Simulation summary

ordered In<sub>0.5</sub>Al<sub>0.5</sub>N (space group P3m1)
functional: r2SCAN meta-GGA
computed smallest valence-to-conduction band gap at the same k-point: 1.024 eV
measured: In0.5Al0.5N (alloy, wurtzite, P63mc): optical gap 2.56 eV (film, sputtered on sapphire, degenerate n-type 10^20-10^21 cm-3, Burstein-Moss shifted)

Mg2SnSiN4 (space group I-4), -0.75% biaxial strain in the (100) plane
functional: r2SCAN+rVV10
computed smallest valence-to-conduction band gap at the same k-point: 2.785 eV

MgSnO<sub>3</sub> (magnesium metastannate) (space group Pnma)
functional: HSE06 hybrid DFT
computed smallest valence-to-conduction band gap at the same k-point: 3.927 eV

GeBiSbS<sub>4</sub> (space group R3m)
functional: optB86b-vdW
computed smallest valence-to-conduction band gap at the same k-point: 0.249 eV

SnSeS (space group P-3m1)
functional: PBE0@PBE
computed smallest valence-to-conduction band gap at the same k-point: 2.266 eV

La<sub>2</sub>ZnO<sub>4</sub> (lanthanum zinc oxide) (space group Cmce)
functional: DFT (PBE)
computed smallest valence-to-conduction band gap at the same k-point: 2.207 eV

HfPtS<sub>4</sub> (hafnium platinum sulfide) (space group P2/m)
functional: rev-vdW-DF2
computed smallest valence-to-conduction band gap at the same k-point: 0.918 eV

PbLa<sub>2</sub>SnO<sub>6</sub> (lead lanthanum tin oxide) (space group R3)
functional: DFT (PBEsol)
computed smallest valence-to-conduction band gap at the same k-point: 2.746 eV

WSTe (space group R3m)
functional: optB88-vdW
computed smallest valence-to-conduction band gap at the same k-point: 1.446 eV

LiBiCl<sub>6</sub> (lithium bismuth chloride) (space group R-3), uniaxially strained by +1% along [0001]
functional: DFT (PBEsol)
computed smallest valence-to-conduction band gap at the same k-point: 0.786 eV

ordered GeS<sub>0.5</sub>Se<sub>0.5</sub>, free-standing 2D crystal, in-plane uniaxial ε = +1%, ⊥ shortest lattice translation
functional: DFT (PBEsol)
computed smallest valence-to-conduction band gap at the same k-point: 1.131 eV

ordered InP<sub>0.5</sub>As<sub>0.5</sub> (space group P3m1), uniaxially strained by -0.5% along [0001]
functional: HSE06@PBE
computed smallest valence-to-conduction band gap at the same k-point: 0.815 eV

Tl2ClBr (space group P4/mmm)
functional: WC
computed smallest valence-to-conduction band gap at the same k-point: 1.925 eV

antiferrodistortive STO
functional: B3LYP
computed smallest valence-to-conduction band gap at the same k-point: 3.581 eV
measured: band gap 3.26 eV (perovskite, single crystal, 3 K, optical absorption)

Li2VNbO6 (space group R-3)
functional: revTPSS
computed smallest valence-to-conduction band gap at the same k-point: 1.364 eV

PbSi<sub>5</sub>N<sub>8</sub> (space group Pm)
functional: HSE06 hybrid DFT
computed smallest valence-to-conduction band gap at the same k-point: 2.922 eV